DFT results

When TaW2 (space group I4/mmm) is calculated with GGA-PBEsol, the E_f is -0.11 eV per atom. When half-Heusler VCoSn (space group F-43m) is calculated with LDA, the E_f is -0.20 eV per atom. When cubic NiAs2 is calculated with GGA-PBEsol, the E_f is -0.27 eV per atom. We ran vdW-DF-cx on ScAlN2 (space group R-3m) (remark: doubtful: it includes the strain energy of another functional's geometry) and found that its E_f is -1.92 eV per atom. We ran PET-OMat-S (machine-learned potential) on HfTiSi (space group F-43m) and found that its E_f is 0.46 eV per atom. We ran LDA on Rb3NaBr4 (space group Pm-3m) and found that its E_f is -1.90 eV per atom. When RuSiO4 (space group I41md) is calculated with GGA-PBEsol, the E_f is -1.91 eV per atom. We ran LDA on SnIn2 (space group Fm-3m) and found that its E_f is 0.06 eV per atom. We ran GGA-PBE on MgZn2O3 (space group I4/mmm) (remark: doubtful: it includes the strain energy of another functional's geometry) and found that its E_f is -1.76 eV per atom. We ran PET-OMat-S (machine-learned potential) on CaAu5 (space group F-43m) and found that its E_f is -0.43 eV per atom. When Zr3TiN4 (space group Pm-3m) is calculated with LDA (remark: doubtful: it includes the strain energy of another functional's geometry), the E_f is -2.13 eV per atom. We ran MACE-MPA-0 (machine-learned potential) on L12 HfAl3 and found that its E_f is -0.38 eV per atom. Measurements on HfAl3 (I4/mmm) find a formation enthalpy of -148 kJ/mol (powder, 300 K, high-temperature direct drop calorimetry).